According to r²SCAN, Y2Pt2In (No. 127) has a heat of formation of -1.21 eV/atom.
At the HSE06 level, Ga2BN3 (No. 44) shows a calculated direct band gap of 4.099 eV and a harmonic average of the effective mass of holes over crystal directions of 0.488 mₑ.
According to TPSS, Pt2MnGa (Fm-3m) (on the lattice of Ni2MnGa) has a DOS near EF (about ±0.2 eV) of 0.551 states/eV per atom, an average electron speed at the Fermi level of 4.928 10⁵ m/s, a spin polarization ratio near the Fermi energy of -31.14 % and a maximum spin magnetic moment on a single atom of 3.356 μ_B.
According to HSE06+D3(BJ), stibnite Sb2S3 (Pnma) (+0.75% uniaxial strain along [001]) has a calculated band-gap energy of 1.84 eV. Measurements on unstrained Sb2S3 (orthorhombic, Pnma) find a band gap of 1.72 eV (298 K, direct).
At the r²SCAN level, Cd6Be2Se5Te3 (P3m1) shows an effective mass of electrons of 0.12 mₑ.
At the PBEsol level, VRuCoCd (P4mm) (remark: doubtful) shows an average electron speed at the Fermi level of 2.415 10⁵ m/s.
According to PBEsol, VRhAu (I4mm) has a DOS near EF (about ±0.2 eV) of 0.941 states/eV per atom and an average electron speed at the Fermi level of 2.207 10⁵ m/s.
At the OFR2 level, Ba2YZrO6 (No. 12) (remark: doubtful: the average over energy may be far from the value at the Fermi level itself, and can even change the other way) shows a DOS near EF (about ±0.2 eV) of 1.032 states/eV per atom.
According to r²SCAN, CaReF6 (No. 166) has a heat of formation of -2.97 eV/atom.
At the PET-MAD-S 1.6 (machine-learned potential) level, Ag2HgSiSe2Te2 (No. 8) (Cm order with 50% unlike pairs) shows a mean atomic volume of 28.7 Å³ per atom.
According to vdW-DF2, Ga4NAs2Bi (No. 160) has a DOS near EF (about ±0.2 eV) of 0.163 states/eV per atom.
At the MACE-MPA-0+D3(BJ) (machine-learned potential) level, YCr2AlO6 (R3) shows a mean atomic volume of 10.7 Å³ per atom.
According to PBEsol, Lu2N (No. 186) has a DOS near EF (about ±0.2 eV) of 0.716 states/eV per atom.
At the r²SCAN level, Hf4Pd7Ge6 (No. 229) (at 2.5 GPa) shows a DOS near EF (about ±0.4 eV) of 0.616 states/eV per atom.
At the SG4 level, ScInSe2 (No. 164) shows a lowest Γ-point phonon frequency excluding acoustic modes (imaginary reported as negative) of 45.64 cm^-1.
According to HSE06, Li7TaO6 (R3) has a mean atomic volume of 9.1 Å³ per atom.
At the r²SCAN+D3(BJ) level, CaSn2Cd3O6 (No. 99) shows a density ρ of 5.381 g cm⁻³, a mean NN distance of 2.208 Å, an a of 4.111 Å, a c-axis length of 12.98 Å and a Cd-site bond length averaged over the 4 nearest neighbours of 2.206 Å.
At the PBEsol level, Fe3Al2Si (P-3m1) (+1% biaxial strain in the (0001) plane) shows a strain component in the direction normal to (0001) of -0.489 %.
According to r²SCAN+D4, CS2 (No. 64) (at 2 GPa) has a mean atomic volume of 21.8 Å³ per atom.
At the SCAN+rVV10 level, ordered MnSe0.5Te0.5 (No. 59) (remark: not the ground state) shows a DOS near EF (about ±0.2 eV) of 0.184 states/eV per atom, a spin polarization ratio near the Fermi energy of 39.14 % and a maximum spin magnetic moment on a single atom of 4.509 μ_B.
At the r²SCAN+SOC level, rock-salt GaP shows a mean atomic volume of 16.8 Å³ per atom. Experiment gives GaP (F-43m) a volume of 20.24 Å³/atom (diffraction).
At the LDA level, ordered Hf0.5Ti2.5Sn2 (No. 83) shows a DOS near EF (about ±0.2 eV) of 0.987 states/eV per atom.
According to MS-B86bl, Ta2CrFeRu2 (C2/m) (remark: doubtful) has a calculated band-gap energy of 0.00 eV.
At the MACE-MPA-0 (machine-learned potential) level, YReNi4 (No. 216) shows a mean atomic volume of 13.9 Å³ per atom.
At the r²SCAN0 level, Sn3SeTe2 (No. 164) (P-3m1 order with 33% unlike pairs) (remark: doubtful) shows a calculated band-gap energy of 0.15 eV.
According to HSE06, Y2ScZn6Al6 (Fmmm) (-2.4% uniaxial strain along [001]) has a mean atomic volume of 17.9 Å³ per atom.
According to r²SCAN, V2B (No. 140) (at 5 GPa) has a ΔV/V0 of -1.873 %.
At the revTPSS level, TiAl2 (No. 65) (+6.75% shear strain between [001] and [010]) shows a reflectance R at λ = 589 nm of 56.29 %, an index of refraction n for 589 nm light of 3.149, an extinction coefficient at 589 nm of 3.406, an index of refraction n for 193 nm light of 1.244 and an extinction coefficient at 193 nm of 3.108.
At the PBEsol level, Pb3Mg2Se2Te3 (No. 71) shows a mean atomic volume of 28.6 Å³ per atom.
According to HSE06, AgAl3In2Se8 (P-4) has a calculated direct band gap of 1.982 eV and a median optical excitation energy of 6.416 eV.
According to PET-OMAD-S (machine-learned potential), Pt2Zn4InSi (P-6m2) has a Hill shear modulus of 25.21 GPa, an E_VRH of 70.94 GPa, a C11 of 190.3 GPa, a C12 of 157.2 GPa, a C13 of 57.59 GPa and a C33 of 224.2 GPa.
At the r²SCAN level, Ca3Cu2Hg2P4 (No. 164) shows a mean atomic volume of 20.3 Å³ per atom.